Calculated properties

HSE03 predicts that ordered SnS0.5Se0.5 (space group I41/amd) (at p = 2 GPa) has a cell volume per atom of 25.1 Å^3/atom.
r2SCAN+rVV10 gives CrNi3Zn2 (space group P4/mmm) a cell volume per atom of 11.2 Å^3/atom.
r²SCAN gives CoPdNi2 (space group R3m) (+1.2% biaxial strain in the (0001) plane) a cell volume per atom of 12.0 Å^3/atom.
EAM (force field) predicts that TiNi2 (space group Fd-3m) (+1.6% uniaxial strain along [001]) has a cell volume per atom of 12.9 Å^3/atom.
DFT-LDA gives GaInTe3 (space group Cmc21) a cell volume per atom of 30.9 Å^3/atom.
r²SCAN gives Mn (space group R-3m) a cell volume per atom of 10.4 Å^3/atom. Experimentally, Mn (I-43m) has a volume of 12.20 Å³/atom (diffraction).
EAM (force field) gives Al3PdCo2 (space group P-3m1) a cell volume per atom of 14.0 Å^3/atom.
r²SCAN gives ordered Mg0.25Zn0.75WO4 (space group P2) a cell volume per atom of 10.9 Å^3/atom.
HSE gives Au4PdY (space group R3m) a cell volume per atom of 19.0 Å^3/atom.
PET-OMat-S (machine-learned potential) gives PdCaO3 (space group R-3) a cell volume per atom of 12.9 Å^3/atom.
SevenNet-l3i5 (machine-learned potential) gives SnCuSb (space group P3m1) (remark: doubtful: it relaxed to a cell whose proportions differ from the given one's by over 8%) a cell volume per atom of 25.0 Å^3/atom.
DFT-LDA predicts that BN (space group Fmm2) has a cell volume per atom of 8.5 Å^3/atom. When BN (F-43m) is measured, the volume is 5.91 Å³/atom (diffraction).
r2SCAN+SOC gives Ta3ZrGe2 (space group Fmm2) a cell volume per atom of 17.4 Å^3/atom.
r²SCAN predicts that Na3KCs2F6 (space group C2) has a cell volume per atom of 18.7 Å^3/atom.
DFT-LDA predicts that zincblende GaN has a cell volume per atom of 11.5 Å^3/atom. In experiments on GaN (P63mc), the volume is 11.52 Å³/atom (diffraction).
rSCAN predicts that PtCa2B (space group R3m) has a cell volume per atom of 23.6 Å^3/atom.
LAK predicts that Y4CNS2 (space group P2/m) has a cell volume per atom of 18.8 Å^3/atom.
GGA-PBEsol gives KYO2 (space group P63/mmc) a cell volume per atom of 15.7 Å^3/atom.
MS0 gives γ-TeO2 (space group P212121) a cell volume per atom of 16.1 Å^3/atom. Experimentally, TeO2 (P212121) has a volume of 15.23 Å³/atom (diffraction).
MACE-MPA-0 (machine-learned potential) predicts that cubic double perovskite NiIrSr2O6 has a cell volume per atom of 12.7 Å^3/atom.
DFT-LDA gives dolomite MgCaC2O6 (+0.5% axial strain in the [0001] direction) a cell volume per atom of 10.2 Å^3/atom. When unstrained MgCaC2O6 (R-3) is measured, the volume is 10.72 Å³/atom (diffraction).
PET-OMAD-S (machine-learned potential) gives ordered In0.8Ga0.2P0.4Sb0.6 (space group R3m) a cell volume per atom of 29.5 Å^3/atom.
SevenNet-l3i5 (machine-learned potential) predicts that TaCs2OCl5 (space group I4mm) has a cell volume per atom of 32.4 Å^3/atom.
HSE gives Zn3Rh2La (space group P6/mmm) a cell volume per atom of 17.7 Å^3/atom.
GGA-PBEsol gives V3Zn6Al2Ga (space group C2/m) (-2.25% biaxial strain in the (001) plane) a cell volume per atom of 13.1 Å^3/atom.
TPSS predicts that Au2SrGe2 (space group I4/mmm) has a cell volume per atom of 22.4 Å^3/atom. Experiment gives it a volume of 21.05 Å³/atom (diffraction).
r²SCAN gives AuCaBaSb (space group F-43m) a cell volume per atom of 31.0 Å^3/atom.
r²SCAN gives ordered LuAl0.5In0.5O3 (space group P21/c) a cell volume per atom of 11.2 Å^3/atom.
r²SCAN gives SnNiNa2Te4 (space group I-4) a cell volume per atom of 31.1 Å^3/atom.
r²SCAN predicts that Al6VHf (space group P4/mmm) has a cell volume per atom of 15.7 Å^3/atom.
r²SCAN predicts that PbHfSe3 (space group P-1) (remark: doubtful: two programs disagree under PBEsol) has a cell volume per atom of 28.7 Å^3/atom.
HSE predicts that AlTiIrW (space group F-43m) has a cell volume per atom of 14.9 Å^3/atom.